Crystal & Space group & Case & Theory & Remark & Result & measured \\
\hline
trigonal InScO$_{3}$ & P3m1 & - & r2SCAN meta-GGA & doubtful & hole mass (harmonic mean over directions) 1.155 m_e & - \\
tetragonal YC$_{2}$ & I4/mmm & +3% biaxial strain in the (100) plane, other dimensions held & DFT-LDA & - & density of states within about 0.2 eV of the Fermi level 0.282 states/eV per atom; mean Fermi velocity 8.812 10⁵ m/s & - \\
Cu2InAlTe4 & I-4 & - & revPBE & - & electron effective mass 0.08 m_e & - \\
hexagonal TaMoN$_{2}$ & P$\bar{6}$ & - & MACE-MPA-0 (machine-learned potential) & - & lowest optical phonon at the zone centre (negative if imaginary) 43.70 cm⁻¹ & - \\
orthorhombic ZrTi$_{3}$O$_{8}$ & Immm & -1% biaxial strain in the (001) plane & rigid-ion Morse (force field) & - & volume 10.9 Å³/atom & - \\
BN & - & sheet, +2.4% uniaxial strain along a shortest lattice vector & PET-MAD-S 1.6 (machine-learned potential) & - & lowest optical phonon at the zone centre (negative if imaginary) 704.1 cm⁻¹ & - \\
trigonal Cu$_{2}$AlGaO$_{4}$ & P$\bar{3}$m1 & - & SevenNet-0+D3(BJ) (machine-learned potential) & - & volume 10.5 Å³/atom & - \\
monoclinic PbSi$_{5}$N$_{8}$ & Pm & - & PET-MAD-S 1.6 (machine-learned potential) & - & shear modulus (Hill average) 88.07 GPa; Young's modulus (Hill average) 225.1 GPa; Poisson's ratio (Hill average) 0.278; longitudinal speed of sound in a polycrystal 7.743 km/s; transverse speed of sound in a polycrystal 4.293 km/s; elastic Debye temperature 632.4 K & - \\
ordered In$_{0.25}$Ga$_{0.25}$Al$_{0.5}$N & P$\bar{4}$2m & +1.6% uniaxial deformation along [001] & WC & - & electron effective mass 0.20 m_e & - \\
TiCoGe & P-62m & -1.2% biaxial strain in the (11-20) plane & PET-OMat-S (machine-learned potential) & - & volume 13.6 Å³/atom & - \\
orthorhombic HgZn$_{4}$Se$_{4}$Te & Imm2 & +2.4% biaxial strain in the (001) plane & HSE06 hybrid DFT & - & calculated band gap 1.33 eV & - \\
hexagonal SnC & P6$_{3}$mc & - & DFT (PBEsol) & - & volume 15.9 Å³/atom & - \\
BAs & P3m1 & - & r2SCAN+rVV10 & - & volume 18.5 Å³/atom & BAs (F-43m): volume 13.63 Å³/atom (diffraction) \\
cubic In$_{4}$AsSb$_{3}$ & P$\bar{4}$3m & - & PET-OMat-S (machine-learned potential) & - & lowest optical phonon at the zone centre (negative if imaginary) 34.68 cm⁻¹ & - \\
Al4P3As & Amm2 & -3.6% biaxial strain in the (001) plane, other dimensions held & GFN1-xTB (tight binding) & - & energy relative to the unstrained cell 29.67 meV/atom; mean in-plane stress, positive in tension -6.727 GPa & - \\
tetragonal CrFeAl$_{2}$Ge$_{2}$ & P$\bar{4}$m2 & +1% biaxial strain in the (100) plane & TPSS & - & magnetic moment 0.49 μB/atom & - \\
SnTe & - & two-dimensional crystal & DFT (PBEsol) & - & mean distance to the nearest neighbour 2.879 Å; height between the outermost atoms 3.129 Å; lattice constant a 4.464 Å; lattice constant b 4.466 Å; mean distance from the Te site to its 5 nearest neighbours 3.109 Å & - \\
orthorhombic In$_{2}$GaSb$_{3}$ & Imm2 & +1.6% uniaxial strain along [010] & r2SCAN meta-GGA & - & volume 33.0 Å³/atom & - \\
rhombohedral NiAgCu$_{2}$ & R3m & -2% uniaxial strain along [0001] & DFT (PBE) & - & density of states within about 0.2 eV of the Fermi level 0.565 states/eV per atom; mean Fermi velocity 5.199 10⁵ m/s; energy relative to the unstrained cell 2.990 meV/atom; uniaxial stress, positive in tension -3.570 GPa & - \\
monoclinic MgCdZn$_{2}$O$_{4}$ & Pm & +2% uniaxial strain along [001], other dimensions held & PBE+D3 & - & calculated smallest direct gap 0.718 eV & - \\
AgNiO4 & Amm2 & - & PBE+rVV10L & doubtful: it includes the strain energy of another functional's geometry & formation energy -0.07 eV/atom & - \\
rhombohedral TiTa$_{3}$NbC$_{5}$ & R3m & - & RPBE & - & calculated band gap 0.00 eV & - \\
ZnSn2GeO4 & Cm & - & rev-vdW-DF2 & - & volume 15.2 Å³/atom & - \\
rhombohedral PdNiSi$_{4}$ & R$\bar{3}$m & - & PET-OMat-S (machine-learned potential) & - & lowest optical phonon at the zone centre (negative if imaginary) 60.17 cm⁻¹ & - \\
trigonal Si$_{3}$C$_{2}$Ge & P3m1 & - & MACE-MPA-0 (machine-learned potential) & - & elastic constant C44 10.61 GPa; Poisson's ratio (Hill average) 0.357 & - \\
tetragonal BaCaTi$_{2}$O$_{6}$ & P4mm & - & rigid-ion Morse (force field) & doubtful: it relaxed to a cell whose proportions differ from the given one's by over 8% & volume 12.1 Å³/atom & - \\
MgCd2S3 & P3m1 & - & DFT (PBE) & - & density 3.808 g/cm³; mean distance to the nearest neighbour 2.516 Å; lattice constant a 4.143 Å; lattice constant c 10.13 Å; mean distance from the S site to its 4 nearest neighbours 2.536 Å & - \\
rhombohedral Mn$_{2}$PF & R$\bar{3}$m & - & DFT (PBEsol) & not the ground state & calculated band gap 0.00 eV & - \\
Ga2AlP2As & P3m1 & - & PET-MAD-S 1.6 (machine-learned potential) & without LO-TO splitting & highest zone-center phonon 432 cm-1 & - \\
GeSi7 & Pm & +4.5% shear strain between [010] and [100] & DFT (PBE) & - & calculated smallest direct gap 0.314 eV & - \\
hexagonal AgAl & P$\bar{6}$m2 & +1.6% biaxial strain in the (0001) plane & PET-OMat-S (machine-learned potential) & - & volume 17.2 Å³/atom & unstrained AgAl (R-3m): volume 17.18 Å³/atom (diffraction) \\
monoclinic InGa$_{5}$PAs$_{5}$ & Cm & +3% biaxial strain in the (010) plane, other dimensions held & DFT (PBE) & - & energy relative to the unstrained cell 17.71 meV/atom; mean in-plane stress, positive in tension 3.836 GPa & - \\